PET-MAD-S 1.6 (machine-learned potential) run on O2 Pb1 Sr1 [R-3m, No. 166], at 4 GPa finished: shear modulus (Hill average) = 51.72 GPa, Young's modulus (Hill average) = 134.1 GPa, elastic constant C11 = 177.1 GPa, elastic constant C12 = 72.70 GPa, elastic constant C13 = 82.53 GPa, elastic constant C33 = 159.1 GPa
MACE-MPA-0 (machine-learned potential) run on AlInO3 [R3c] finished: shear modulus (Hill average) = 91.26 GPa, Young's modulus (Hill average) = 231.6 GPa, elastic constant C11 = 344.4 GPa, elastic constant C12 = 148.3 GPa, elastic constant C13 = 84.71 GPa, elastic constant C33 = 231.5 GPa
MACE-MPA-0 (machine-learned potential) run on Ge2 O8 Pb1 W1 [Cmm2, No. 35] finished: shear modulus (Hill average) = 82.67 GPa, Young's modulus (Hill average) = 208.3 GPa
GFN1-xTB (tight binding) run on Si6GeSn5 [P3m1] finished: shear modulus (Hill average) = 19.30 GPa, Young's modulus (Hill average) = 52.41 GPa, elastic constant C11 = 80.52 GPa, elastic constant C12 = 46.95 GPa, elastic constant C13 = 46.76 GPa, elastic constant C33 = 120.5 GPa
PBEsol run on hafnium oxide (HfO2) [P4_2/nmc, No. 137] (remark: doubtful) finished: shear modulus (Hill average) = 77.91 GPa, Young's modulus (Hill average) = 207.7 GPa [measured: HfO2 (P21/c): shear modulus = 109.2 GPa (powder, sonic resonance at room temperature); HfO2 (phase not stated): Young's modulus = 220 GPa]
rigid-ion Morse (force field) run on Mg2TiSiO6 [R3] finished: shear modulus (Hill average) = 79.06 GPa, Young's modulus (Hill average) = 206.5 GPa, elastic constant C11 = 347.4 GPa, elastic constant C12 = 148.1 GPa, elastic constant C13 = 80.39 GPa, elastic constant C33 = 299.1 GPa
PET-OMat-S (machine-learned potential) run on Hf2Ge2PI [P4mm] finished: shear modulus (Hill average) = 46.75 GPa, Young's modulus (Hill average) = 117.7 GPa, elastic constant C11 = 180.0 GPa, elastic constant C12 = 61.87 GPa, elastic constant C13 = 66.07 GPa, elastic constant C33 = 72.47 GPa
PBEsol run on wurtzite lithium chloride finished: shear modulus (Hill average) = 7.79 GPa, Young's modulus (Hill average) = 21.25 GPa, elastic constant C11 = 36.93 GPa, elastic constant C12 = 22.18 GPa, elastic constant C13 = 20.50 GPa [measured: LiCl (Fm-3m): shear modulus = 19.3 GPa; LiCl (NaCl structure, Fm-3m): Young's modulus = 47.97 GPa (polycrystal, 298 K, Voigt-Reuss-Hill average of single-crystal constants, from single-crystal elastic constants)]